Within DFT-PBEsol, Li2HgSiS2Se2 [Fmm2] is found to have a lowest zone-center optical phonon frequency (negative if imaginary) of 38.54 cm⁻¹.
Within PET-OMat-S (machine-learned potential), Pb5ZnS2Te4 [Cm] is found to have a cell volume per atom of 34 Å³/atom.
Within DFT-PBEsol, Cs6BiSbSe6 [R3m] is found to have a compression modulus of 12 GPa.
Y3P2Bi [P-3m1] (at 4 GPa) was studied in DFT-HSE06, where its N(E) within ~0.4 eV of E_F equals 0.176 states/eV per atom.
Within WC, AuCu2Li [I-4m2] is found to have a cell volume per atom of 13 Å³/atom.
Within revTPSS, Fe7Al [Fm-3m] (remark: doubtful: it includes the strain energy of another functional's geometry) is found to have a formation energy per atom of 0.0 eV/atom.
Within DFT (LDA), P8TeSe11 [P1] (remark: doubtful) is found to have an orientationally averaged effective hole mass (harmonic average) of 2.108 m_e.
Within DFT-r2SCAN, Ti5Pd2NiSi8 [Pm] is found to have a shortest center-to-vertex distance in the Ni coordination polyhedron of 2.421 Å and a maximum first-shell Ni–neighbour separation r_max of 2.479 Å.
Within DFT-r2SCAN, Hf2TiIrO8 [C2/m] (-4.5% biaxial strain in the (001) plane) is found to have a N(E) within ~0.4 eV of E_F of 0.251 states/eV per atom, a DOS spin polarization near E_F of -68.55 %, a highest spin moment of any atom of 0.634 Bohr magnetons, a strain energy E_s of 43.82 meV atom⁻¹ and an average in-plane stress (tensile positive) of -13.11 GPa.
Cr2VNb2N5 [P-1] (P-1 order) was studied in DFT-HSE06 (remark: doubtful: it includes the strain energy of another functional's geometry), where its energy relative to the ordered C2/m structure equals -0.519 meV atom⁻¹.
Within PET-MAD-S 1.6 (machine-learned potential), Ba3Ca3CdAu4 [Cm] (remark: without LO-TO splitting) is found to have an ω_max(Γ) of 197 cm⁻¹.
AgAlSnO4 [I-4] was studied in DFT-PBEsol, where its formation energy per atom equals -1.6 eV/atom.
BaPdZn3 [Pm-3m] (at 6 GPa) was studied in DFT-r2SCAN, where its N(E) within ~0.2 eV of E_F equals 0.450 states/eV per atom.
Within DFT-HSE06, SrSc2O4 [Ama2] is found to have a calculated E_g^dir of 5.078 eV and an orientationally averaged effective hole mass (harmonic average) of 3.858 m_e.
Ca5Au4Tl [P4/mmm] was studied in DFT-PBEsol, where its cell volume per atom equals 24 Å³/atom.
Within RPA@PBEsol, MnCu2Ga [F-43m] (remark: doubtful: it includes the strain energy of another functional's geometry) is found to have an energy relative to the Fm-3m phase of 33.81 meV atom⁻¹.
Within DFT-PBEsol, Sb2Te3 [R-3c] (+2% uniaxial strain along [1-100], other dimensions held) is found to have a strain energy E_s of 1.276 meV atom⁻¹ and a stress along the uniaxial loading direction (positive for tension) of 0.640 GPa.
Within DFT-r2SCAN, Ni6ZnIn [P-6m2] (spins ferromagnetic) is found to have a unit-cell edge length a of 5.166 Å, a unit cell dimension c of 4.131 Å, a density of 9.258 g/cm3 and a mean nearest-neighbour distance of 2.495 Å.
CuPS3 [P42/mnm] was studied in SCAN0, where its calculated E_g^dir equals 3.107 eV. When CuPS3 (P42/mnm) is measured, the band gap is 2.2 eV (298 K, UV-vis diffuse reflectance).
Within PET-OMAD-S (machine-learned potential), Sr2Ga2Se5 [Ima2] (remark: without LO-TO splitting) is found to have an ω_max(Γ) of 245 cm⁻¹.
Within RPA@r²SCAN, RbBeAs [P63/mmc] is found to have a formation energy per atom of -0.5 eV/atom.
MnFe2Al4 [R-3m] was studied in PET-OMat-S (machine-learned potential) (remark: without LO-TO splitting), where its ω_max(Γ) equals 377 cm⁻¹.
C6H14P4O4Te2 [P-1] (-1.2% biaxial strain in the (001) plane) was studied in rVV10, where its maximum first-shell Te–neighbour separation r_max equals 2.050 Å and its strain perpendicular to the (001) plane equals 0.999 %.
Within HSE06+D3, SnSSe [Pmc21] is found to have a calculated band gap of 1.5 eV. In the lab, SnSSe (alloy, P-3m1) shows a band gap of 1.59 eV (nanostructure, diffuse reflectance).
Within WC, CsHN2MoO9 [P21/c] (remark: doubtful: it includes the strain energy of another functional's geometry) is found to have a formation energy per atom of -1.1 eV/atom.
CdTa2O6 [C2/m] was studied in vdW-DF-C09, where its calculated band gap equals 3.7 eV.
Within PET-MAD-S 1.6 (machine-learned potential), HfV2WO10 [P4] (at 7.5 GPa) is found to have a cell volume per atom of 12 Å³/atom.
C4H2N2O4 [P21/c] was studied in HSEsol, where its calculated E_g^dir equals 3.797 eV.
InCuSb [F-43m] was studied in SevenNet-0 (machine-learned potential), where its longitudinal sound velocity v_l (polycrystalline) equals 3.055 km s⁻¹, its aggregate shear-wave velocity V_S equals 0.957 km s⁻¹ and its Debye temperature from elastic constants equals 114.7 K.
Fe3Co2Pt4Ni3 [P2/m] was studied in PBEsol+DMFT, where its maximum PM-phase persistent d-shell moment equals 2.609 Bohr magnetons and its largest unscreened (instantaneous) d-shell local moment equals 2.826 Bohr magnetons.
VTa2SiC4 [R3m] was studied in SevenNet-l3i5 (machine-learned potential), where its Hill shear modulus equals 114.8 GPa, its VRH-averaged elastic modulus E equals 305.1 GPa, its elastic constant C11 equals 425.4 GPa, its elastic constant C12 equals 212.2 GPa, its elastic constant C13 equals 226.7 GPa and its elastic constant C33 equals 507.4 GPa.
Within DFT-HSE06, Li [I4/mmm] is found to have a N(E) within ~0.2 eV of E_F of 0.423 states/eV per atom, an average Fermi velocity of 9.511 10⁵ m/s, a Hill shear modulus of 5.11 GPa, a VRH-averaged elastic modulus E of 13.59 GPa, an elastic constant C11 of 23.62 GPa and an elastic constant C12 of 4.16 GPa. Experiment gives Li (bcc, Im-3m) a shear modulus of 4.3 GPa and a Young's modulus of 11.5 GPa.